Computed values

* CsCl-type LiAg [Pm-3m]: DFT (r2SCAN) mean atomic volume 15.7 Å³ per atom; vs observed: volume = 15.90 Å³/atom (diffraction)
* ordered CoGe0.5Si0.5 [P4/mmm]: SCAN electronic density of states near the Fermi level (within about 0.2 eV) 0.349 states/eV per atom, ⟨v_F⟩ 5.066 10⁵ m/s, near-E_F spin polarization -18.27 %, largest on-site spin moment 0.804 μB